Simulation summary

Formula & Space group & System & Functional & Remark & Result & observed \\
\hline
HfSnO$_{4}$ & Cmmm & V$_{O}$ (q = 0) (next to 2 Hf and 1 Sn), in-plane biaxial strain of -0.75%, (001)-oriented ({001} in the tetragonal setting), supercell size 24 atoms & GGA-PBEsol & - & theoretical widest gap near the Fermi level 2.174 eV; theoretical gap between filled and empty levels 2.174 eV & - \\
Cd$_{2}$HgZnS$_{4}$ & P3m1 & - & GGA-PBEsol & - & theoretical widest gap near the Fermi level 0.589 eV; theoretical gap between filled and empty levels 0.589 eV & - \\
Sn3SSe5 & P3m1 & neutral Se vacancy (site 1 of 5), 36-atom cell & PBE0@PBE & - & theoretical widest gap near the Fermi level 1.395 eV; theoretical gap between filled and empty levels 1.395 eV & undoped Sn3SSe5 (alloy, P-3m1): optical gap 1.41 eV (300 K, piezoreflectance) \\
In$_{2}$Al$_{2}$Se$_{3}$Te$_{3}$ & - & freestanding sheet & GGA-PBEsol & - & theoretical widest gap near the Fermi level 0.222 eV; theoretical gap between filled and empty levels 0.222 eV & - \\
Sc$_{3}$Zn$_{2}$InO$_{8}$ & Cm & - & GGA-PBE & - & theoretical widest gap near the Fermi level 2.455 eV; theoretical gap between filled and empty levels 2.455 eV & - \\
SrSnS3 & Pnma & In substituting for Sn, 1 in 8 & r²SCAN & - & theoretical widest gap near the Fermi level 0.950 eV; theoretical gap between filled and empty levels 0.000 eV & - \\
ordered Cd$_{0.5}$Zn$_{0.5}$S & P3m1 & V$_{S}$ (q = 0) (next to 1 Cd and 3 Zn), 32-atom supercell & HSE06@PBE & - & theoretical widest gap near the Fermi level 1.851 eV; theoretical gap between filled and empty levels 1.851 eV & - \\
α-Cs$_{3}$Sb$_{2}$Cl$_{9}$ & P321 & - & revTPSS & - & theoretical widest gap near the Fermi level 2.413 eV; theoretical gap between filled and empty levels 2.413 eV & optical gap 2.86 eV (single crystal, 295 K, UV-vis absorption edge) \\
CdS & I-4m2 & Mn substituting for Cd, under +2% of biaxial strain in the (001) plane, 25% Mn & r2SCANh & - & theoretical widest gap near the Fermi level 1.685 eV; theoretical gap between filled and empty levels 1.685 eV; net spin moment of the cell 5 μB; largest spin moment on one atom 4.443 μB & undoped CdS (P63mc): band gap 2.4 eV (295 K) \\
TiO2 & P3121 & Hf substituting for Ti, 1 in 9 & HSE06 & - & theoretical widest gap near the Fermi level 5.116 eV; theoretical gap between filled and empty levels 5.116 eV & undoped TiO2 (anatase, I41/amd): band gap 3.14 eV (powder, single-beam photoacoustic spectroscopy) \\
MgCdHgZnTe4 & I-4 & neutral Zn-on-Mg antisite, 32-atom cell & HSE06 & - & theoretical widest gap near the Fermi level 1.632 eV; theoretical gap between filled and empty levels 1.632 eV & - \\
ordered In$_{0.75}$Ga$_{0.25}$Se & P3m1 & Ga$_{In}$ (q = 0) (site 3 of 3), 32-atom supercell & r2SCAN+rVV10 & - & theoretical widest gap near the Fermi level 0.802 eV; theoretical gap between filled and empty levels 0.802 eV & - \\
Li$_{3}$NbS$_{4}$ & P$\bar{4}$3m & Ga$_{Li}$, 8.33% Ga doping & HSE06@PBE & - & theoretical widest gap near the Fermi level 2.531 eV; theoretical gap between filled and empty levels 2.531 eV & - \\
Sn2GeSeTe2 & P3m1 & - & GGA-PBE & - & theoretical widest gap near the Fermi level 0.387 eV; theoretical gap between filled and empty levels 0.387 eV & - \\
B$_{2}$PAs & P$\bar{4}$m2 & V$_{B}$ (q = 0), 32-atom supercell & SCAN & doubtful: the moment doesn't fit the electron count, so bands are partly filled on this k-mesh & theoretical widest gap near the Fermi level 0.448 eV; theoretical gap between filled and empty levels 0.000 eV & - \\
GeSi3 & P2/m & neutral Si interstitial, 32-atom cell & PBE0 & - & theoretical widest gap near the Fermi level 1.126 eV; theoretical gap between filled and empty levels 1.126 eV & - \\
ZrSn$_{3}$Se$_{8}$ & P$\bar{3}$m1 & - & HSE06 & - & theoretical widest gap near the Fermi level 0.652 eV; theoretical gap between filled and empty levels 0.652 eV & - \\
ordered In0.5Ga0.5AlO3 & Cm & neutral v_Al (6-fold site), supercell size: 30 atoms & PBEsol+D3(BJ) & - & theoretical widest gap near the Fermi level 2.495 eV; theoretical gap between filled and empty levels 0.000 eV & - \\
ordered Mg$_{0.5}$Zn$_{0.5}$O & Cmmm & V$_{O}$ (q = 0) (site 1 of 2), 32-atom supercell & HSE06@PBE & - & theoretical widest gap near the Fermi level 2.752 eV; theoretical gap between filled and empty levels 2.752 eV & Mg0.5Zn0.5O (alloy, P63mc): band gap 4.5 eV (film) \\
ZnGeN$_{2}$ & R$\bar{3}$m & Li$_{Zn}$, on 1 of 7 sublattice sites & LDA & - & theoretical widest gap near the Fermi level 1.097 eV; theoretical gap between filled and empty levels 0.000 eV & undoped ZnGeN2 (Pna21): band gap 3.3 eV (approximate value) \\
zinc-blende CdSe & F$\bar{4}$3m & V$_{Se}$ (q = 0), 32-atom supercell & HSE06@PBE & - & theoretical widest gap near the Fermi level 1.981 eV; theoretical gap between filled and empty levels 1.981 eV & undoped CdSe (sphalerite, F-43m): band gap 1.7 eV (300 K, direct) \\
In$_{2}$GaAlO$_{6}$ & P$\bar{6}$m2 & Cd$_{Ga}$, on 1 of 4 sublattice sites & GGA-PBE & - & theoretical widest gap near the Fermi level 1.581 eV; theoretical gap between filled and empty levels 0.000 eV & - \\
InSbSe3 & - & P substituting for Se (next to 3 Sb) in a sheet, 16.7% P & GGA-PBE & - & theoretical widest gap near the Fermi level 0.601 eV; theoretical gap between filled and empty levels 0.000 eV & - \\
ordered SnS$_{1.25}$Se$_{0.75}$ & Pm & - & r2SCAN0 & - & theoretical widest gap near the Fermi level 2.349 eV; theoretical gap between filled and empty levels 2.349 eV & SnS1.25Se0.75 (alloy, P-3m1): optical gap 1.71 eV (300 K, piezoreflectance) \\